Ga₇P₄As₃ (Cm) | GFN1-xTB (tight binding) | cell volume per atom: 23.1 A^3/atom
IrPtSi₂ (P2₁/m), biaxially strained by +0.75% in the (100) plane | RPBE | density of states N(E) averaged over approximately EF ± 0.2 eV: 0.134 states/eV per atom
VCuI₂F (C2/m), P = 6 GPa | PBEsol | longest V bond length in the first coordination shell: 1.933 Å | volume change: -10.55 %
Ni4ZnO5 (Immm), -0.75% biaxial strain in the (001) plane | rigid-ion Morse (force field) | strain energy: 1.269 meV/atom | avg. in-plane stress (+ = tension): -2.989 GPa
GaTe, two-dimensional (2D) nanosheet, biaxial strain ε∥ = +2% | HSE06@PBE | calculated energy band gap: 1.95 eV
AgAlO2 (R3m), at 4.5 GPa | LDA | cell volume per atom: 10.1 A^3/atom; vs measured: AgAlO2 (P63/mmc) at ambient pressure: volume 11.09 Å³/atom (diffraction)
SrYFe4O7 (C2) | r2SCAN | largest atomic spin magnetic moment: 3.700 Bohr magnetons
GaBPSb (P3m1), biaxially strained by -0.8% in the (10-10) plane | LDA | lattice constant c: 6.174 Å | density ρ: 5.269 g cm⁻³ | average distance from each atom to its closest neighbor: 2.125 Å | min. Sb–1NN distance: 2.273 Å | longest Sb bond length in the first coordination shell: 2.281 Å | lattice strain perpendicular to the (10-10) planes: 0.327 %
chalcopyrite CuInSe2 (I-42d), +2.25% uniaxial strain along [110] | PBEsol+D3(BJ) | calculated energy band gap: 0.00 eV; vs measured: unstrained CuInSe2 (chalcopyrite, I-42d): band gap 1.04 eV
MgSnTa₂O₈ (Amm2), biaxially strained by -0.5% in the (010) plane | r2SCAN | direction-averaged hole mass mh (harmonic mean): 1.513 mₑ
WMoTe4, sheet, -0.8% biaxial strain in its plane | Stillinger-Weber (force field) | strain energy: 1.586 meV/atom | mean in-plane 2D stress (positive = tensile): -0.872 N/m
MoCrO₃S₃ (Pm), P = 3 GPa | PBE+D3(BJ) | cell volume per atom: 17.3 A^3/atom
lonsdaleite (C) (P6₃/mmc) | PBE | calculated energy band gap: 3.35 eV; vs measured: C (diamond, Fd-3m): band gap 5.33 eV (298 K)
RuFe₂Ni (P4/mmm) | RPBE | magnetic moment per atom: 1.32 μB/atom
perovskite RbMnF₃ (Pm-3m), biaxially strained by +1% in the (001) plane | CHGNet 0.3.0 (machine-learned potential) | cell volume per atom: 16.1 A^3/atom
In₂GaAl₂As₅ (R3m) | PBEsol | E_f: -0.29 eV/atom
SnC₈Si (P1), P1-ordered, unlike-pair fraction 80% | rev-vdW-DF2 (remark: doubtful: it includes the strain energy of another functional's geometry) | energy relative to the ordered Cm structure: 16.48 meV/atom
GaAl₃N₄ (P-4m2) | GW (G0W0 from PBE) | calculated energy band gap: 4.57 eV; vs measured: GaAl3N4 (alloy, P63mc): band gap 5.2 eV (film, doped, 295 K, photoluminescence)
InSbNi₂O₆ (R3) | PBEsol | largest atomic spin magnetic moment: 1.379 Bohr magnetons; vs measured: ordered moment 1.89 μB (trigonal corundum-related Ni3TeO6 type, for Ni, 1.7 K, neutron powder diffraction)
TiWO₅ (Pmn2₁), biaxially strained by -0.5% in the (001) plane | PBEsol | calculated energy band gap: 0.58 eV
IrCu (P-6m2), uniaxially strained by -2.25% along [1-100] | PBEsol | cell volume per atom: 12.9 A^3/atom
SnSi2GeS8 (P2) | MACE-MPA-0 (machine-learned potential) (remark: doubtful: it relaxed to a cell whose proportions differ from the given one's by over 8%) | lowest zone-center optical phonon frequency (negative if imaginary): 21.97 1/cm
LiCaAlAs2 (Pmmm) | PBE | lattice parameter along the a axis: 3.974 Å | unit-cell edge length b: 5.099 Å | lattice constant c: 6.642 Å | density ρ: 2.762 g cm⁻³ | average distance from each atom to its closest neighbor: 2.678 Å
Ga₂PSb (P3m1) | PBEsol | density ρ: 5.023 g cm⁻³ | average distance from each atom to its closest neighbor: 2.434 Å | lattice parameter along the a axis: 4.068 Å | lattice constant c: 6.739 Å | mean Ga-site bond distance (CN = 4): 2.507 Å
In₂PO₅ (P-1), biaxially strained by -0.5% in the (001) plane | PBEsol (remark: doubtful) | direction-averaged hole mass mh (harmonic mean): 2.198 mₑ
LaLuO₃ (P3m1) | PBE (remark: without LO-TO splitting) | top zone-centre optical mode: 512 1/cm
K₂Co₂Ta₄O₁₃ (C2/m) | PBE+U | lattice parameter along the a axis: 16.40 Å | unit-cell edge length b: 3.894 Å | lattice constant c: 9.559 Å | β angle of the conventional unit cell: 99.60 degrees
Cs₂PtC₂ (P-3m1) | GLLB-SC | average electron effective mass: 0.41 mₑ
Na2MnCoAs2 (P-4m2), -0.8% biaxial strain in the (110) plane | PBEsol (remark: doubtful) | lattice parameter along the a axis: 3.878 Å | lattice constant c: 6.933 Å | density ρ: 4.934 g cm⁻³ | average distance from each atom to its closest neighbor: 2.555 Å | min. Mn–1NN distance: 2.366 Å | longest Mn bond length in the first coordination shell: 2.366 Å
PbAl₂HfO₆ (R32), keeping the BaAl₂HfO₆ lattice | AM05 | calculated energy band gap: 2.39 eV
β-In₂S₃ | PBEsol+D3 (remark: doubtful: it includes the strain energy of another functional's geometry) | E_f: -0.73 eV/atom; vs measured: formation enthalpy -360 kJ/mol, or -0.74 eV/atom (298 K, thermochemical tables)
MnCo₃ (Pm-3m) | PET-OMat-S (machine-learned potential) | Voigt–Reuss–Hill shear modulus: 144.3 GPa | Hill-averaged Young's modulus: 303.1 GPa | elastic tensor component C11: 225.3 GPa | elastic tensor component C12: 55.70 GPa | elastic tensor component C44: 206.1 GPa | ν_VRH: 0.050